Computed values

We ran r2SCAN meta-GGA on monoclinic WTiSn2S8 (C2/m, no. 12) and found that its cell length a is 12.49 angstrom, its lattice parameter b is 7.458 angstrom, its c lattice constant is 6.916 angstrom, its mass density is 4.475 g/cc, its average nearest-neighbor distance ⟨d_NN⟩ is 2.449 angstrom and its conventional unit-cell parameter β is 123.3 deg.
When tetragonal YGa3 (I4/mmm, no. 139) is calculated with r2SCAN meta-GGA, the cell length a is 7.385 angstrom, the c lattice constant is 11.46 angstrom, the mass density is 6.334 g/cc and the average nearest-neighbor distance ⟨d_NN⟩ is 2.788 angstrom.
We ran HSE06 hybrid DFT on rhombohedral LaAlP2O6 (R-3m, no. 166) (at a pressure of 15 GPa) and found that its cell length a is 4.947 angstrom, its c lattice constant is 14.85 angstrom, its mass density is 5.127 g/cc, its average nearest-neighbor distance ⟨d_NN⟩ is 1.718 angstrom, its shortest Al nearest-neighbour distance is 1.862 angstrom and its largest Al–ligand distance in the first coordination shell is 1.862 angstrom.
We ran DFT (PBEsol) on orthorhombic Mn3Co2Ni7 (Pmmm, no. 47) (at a pressure of 8 GPa) and found that its cell length a is 3.424 angstrom, its lattice parameter b is 3.460 angstrom, its c lattice constant is 10.39 angstrom, its mass density is 9.354 g/cc, its average nearest-neighbor distance ⟨d_NN⟩ is 2.428 angstrom and its shortest Mn nearest-neighbour distance is 2.419 angstrom.
We ran r2SCAN meta-GGA on monoclinic RaN2 (C2/c, no. 15) (under biaxial strain of +1.5% in the (010) plane) and found that its cell length a is 7.463 angstrom, its lattice parameter b is 4.461 angstrom, its c lattice constant is 7.651 angstrom, its mass density is 6.858 g/cc, its average nearest-neighbor distance ⟨d_NN⟩ is 1.733 angstrom and its shortest Ra nearest-neighbour distance is 2.741 angstrom.
When Si3GeC4 (Amm2) (at 12 GPa) is calculated with HSE06 hybrid DFT, the cell length a is 3.064 angstrom, the lattice parameter b is 7.351 angstrom, the c lattice constant is 7.493 angstrom, the mass density is 4.032 g/cc, the average nearest-neighbor distance ⟨d_NN⟩ is 1.843 angstrom and the shortest C nearest-neighbour distance is 1.832 angstrom.
We ran r2SCAN meta-GGA on ZrAl3-type Pd3In (+1.5% uniaxial deformation along [001]) and found that its cell length a is 4.063 angstrom, its c lattice constant is 15.59 angstrom, its mass density is 11.20 g/cc, its average nearest-neighbor distance ⟨d_NN⟩ is 2.807 angstrom, its shortest In nearest-neighbour distance is 2.813 angstrom and its largest In–ligand distance in the first coordination shell is 2.873 angstrom.
When CrMoAs2 (Pmc21) is calculated with r2SCAN meta-GGA, the cell length a is 3.309 angstrom, the lattice parameter b is 6.240 angstrom, the c lattice constant is 5.844 angstrom, the mass density is 8.197 g/cc, the average nearest-neighbor distance ⟨d_NN⟩ is 2.450 angstrom and the shortest Cr nearest-neighbour distance is 2.412 angstrom.
When triclinic Y3LuS4Te2 (P1, no. 1) (ordered Cm structure) is calculated with r2SCAN meta-GGA, the cell length a is 6.767 angstrom, the lattice parameter b is 6.766 angstrom, the c lattice constant is 7.505 angstrom, the mass density is 4.603 g/cc and the average nearest-neighbor distance ⟨d_NN⟩ is 2.762 angstrom.
We ran r2SCAN meta-GGA on monoclinic Ba3Sr3Ir3Al2Ga (Cm, no. 8) and found that its cell length a is 7.492 angstrom, its lattice parameter b is 12.98 angstrom, its c lattice constant is 9.020 angstrom, its mass density is 5.420 g/cc, its average nearest-neighbor distance ⟨d_NN⟩ is 2.896 angstrom and its conventional unit-cell parameter β is 106.2 deg.
We ran r2SCAN meta-GGA on monoclinic Ge6Si5C3 (Cm, no. 8) (at a pressure of 2 GPa) and found that its cell length a is 25.55 angstrom, its lattice parameter b is 3.564 angstrom, its c lattice constant is 5.126 angstrom, its mass density is 4.439 g/cc, its average nearest-neighbor distance ⟨d_NN⟩ is 2.059 angstrom and its shortest Si nearest-neighbour distance is 1.903 angstrom.
When monoclinic BaCaGeS4 (P2_1/m, no. 11) is calculated with r2SCAN meta-GGA, the cell length a is 6.653 angstrom, the lattice parameter b is 6.756 angstrom, the c lattice constant is 8.394 angstrom, the mass density is 3.495 g/cc, the average nearest-neighbor distance ⟨d_NN⟩ is 2.418 angstrom and the conventional unit-cell parameter β is 107.7 deg.
When InTlF6 (R-3) is calculated with DFT (PBEsol), the cell length a is 5.333 angstrom, the c lattice constant is 14.97 angstrom, the mass density is 5.853 g/cc and the average nearest-neighbor distance ⟨d_NN⟩ is 2.097 angstrom.
In the lab, KNiAu3C6N6 (P312) shows a = 6.753, c = 7.752 Å (100 K, X-ray diffraction). We ran r2SCAN meta-GGA on trigonal KNiAu3C6N6 (P312, no. 149) (remark: doubtful) and found that its cell length a is 6.782 angstrom and its c lattice constant is 7.700 angstrom.
When monoclinic Fr3YLu2S6 (C2/m, no. 12) is calculated with HSE06 hybrid DFT, the cell length a is 7.031 angstrom, the lattice parameter b is 12.18 angstrom, the c lattice constant is 8.488 angstrom, the mass density is 6.182 g/cc, the average nearest-neighbor distance ⟨d_NN⟩ is 2.934 angstrom and the conventional unit-cell parameter β is 106.0 deg.
Experimentally, NiWO4 (P2/c) has a = 4.599, b = 5.664, c = 4.91 Å (powder X-ray diffraction, on the paper's own axes). We ran r2SCAN meta-GGA on wolframite-type NiWO4 (at a pressure of 8 GPa) and found that its cell length a is 4.506 angstrom, its lattice parameter b is 5.592 angstrom, its c lattice constant is 4.865 angstrom, its mass density is 8.304 g/cc, its average nearest-neighbor distance ⟨d_NN⟩ is 1.871 angstrom and its shortest Ni nearest-neighbour distance is 2.001 angstrom.